Computed values

Calculations on AgCu11Al4 (P-4m2) (+1.5% biaxial strain in the (001) plane, other dimensions held) with EAM (force field) (remark: doubtful: it relaxed to a cell whose proportions differ from the given one's by over 8%) yield an energy relative to the unstrained cell of 4.066 meV/atom and a mean in-plane stress, positive in tension of 3.167 GPa. Calculations on SnGe3 (P3m1) (+2.4% uniaxial strain along [0001]) with LDA yield a volume of 26 Å³ per atom. Calculations on Na2ZnSiO4 (C2221) with PBEsol yield an energy of formation of -2.2 eV per atom. Calculations on Sr2InTaO6 (I4/m) with MACE-MPA-0 (machine-learned potential) yield a volume of 14 Å³ per atom. As measured, it has a volume of 13.68 Å³/atom (diffraction). With revPBE, we obtain for VO2 (Fm-3m) a net moment of 0.3 μB per atom. With PBE, we obtain for Fe2CoPd (P4/mmm) (-0.8% uniaxial strain along [100]) a volume of 13 Å³ per atom. With WC, we obtain for Sc2PdIn (F-43m) a volume of 19 Å³ per atom. Calculations on HfSc3 (P-6m2) with LDA yield a bulk modulus of 75 GPa. With r2SCAN, we obtain for InBC (P63/mmc) a density of states within about 0.2 eV of the Fermi level of 0.234 states/eV per atom. Calculations on Mn3Ni3AsP2 (P-6) with MS2 (remark: doubtful: it includes the strain energy of another functional's geometry) yield an energy of formation of -0.5 eV per atom. Calculations on CdSbSnI (Pmmn) with LDA yield a density of states within about 0.2 eV of the Fermi level of 0.369 states/eV per atom. With PET-MAD-S 1.6 (machine-learned potential), we obtain for Sr2MgWO6 (P4/mbm) a volume of 13 Å³ per atom. Calculations on Ge3Si5C4 (Pm) (-0.8% biaxial strain in the (100) plane) with PET-OMAD-S (machine-learned potential) yield an energy relative to the unstrained cell of 1.081 meV/atom and a mean in-plane stress, positive in tension of -1.676 GPa. With HSE06@PBE, we obtain for ZB InP (+1% biaxial strain in the (001) plane) a calculated smallest direct gap of 0.932 eV. As measured, unstrained InP (zincblende, F-43m) has a band gap of 1.34 eV (300 K, direct). With PBEsol, we obtain for Sr2HfPbO6 (I4/m) (remark: doubtful) a hole mass (harmonic mean over directions) of 1.490 m_e. With WC, we obtain for B1 CrN (remark: not the ground state) a calculated band gap of 0.0 eV. With WC, we obtain for TiVO4 (P-421m) (-3% uniaxial strain along [001]) a net moment of 0.2 μB per atom. Calculations on NiCu2 (Immm) with LDA yield an energy of formation of 0.0 eV per atom. With r2SCAN, we obtain for GaAlO3 (R3c) a mean electron mass of 0.34 electron masses. With PBE+D3(BJ), we obtain for InGaSe2 (P-6m2) a lattice constant a of 3.900 Å, a lattice constant c of 16.30 Å, a density of 5.298 g/cm³ and a mean distance to the nearest neighbour of 2.557 Å. With PET-MAD-S 1.6 (machine-learned potential), we obtain for SnGe (R-3m) (+3% biaxial strain in the (0001) plane, other dimensions held) an energy relative to the unstrained cell of 16.71 meV/atom and a mean in-plane stress, positive in tension of 2.890 GPa. Calculations on Cd5SSe4 (I-4m2) with PET-OMAD-S (machine-learned potential) yield a bulk modulus of 53 GPa. Calculations on In2AsP (P-4m2) with r2SCAN yield a calculated band gap of 0.0 eV. Calculations on LaSc2BiO6 (R32) with PBEsol yield a mean electron mass of 0.48 electron masses. With PBEsol, we obtain for AlB5N4Sb2 (Cm) a density of 3.803 g/cm³, a mean distance to the nearest neighbour of 1.630 Å, a lattice constant a of 15.53 Å, a lattice constant b of 2.718 Å, a lattice constant c of 9.866 Å and a β of the conventional cell of 127.1 °. With PBEsol, we obtain for Li3Ag5O4 (C2/m) a mean distance from the Li site to its first shell of neighbours of 2.214 Å. With PET-OMAD-S (machine-learned potential), we obtain for Mg5Se2Te3 (I-4m2) an energy of formation of -1.0 eV per atom. Calculations on SmCoNi3C (P6/mmm) with PBE yield a volume of 13 Å³ per atom. Calculations on BaPbRu2O6 (P4/nbm) with LAK (remark: doubtful: it includes the strain energy of another functional's geometry) yield an energy of formation of -1.7 eV per atom. Calculations on Ba2S3 (I41md) (+4.5% uniaxial strain along [001]) with SevenNet-0+D3(BJ) (machine-learned potential) yield a volume of 29 Å³ per atom. Calculations on HfZrSe4 (I-4m2) with PET-OMat-S (machine-learned potential) yield a volume of 27 Å³ per atom. Calculations on TiSn2S3Se3 (P3m1) (+1.6% biaxial strain in the (0001) plane) with r²SCAN+rVV10 yield a hole mass (harmonic mean over directions) of 0.720 m_e.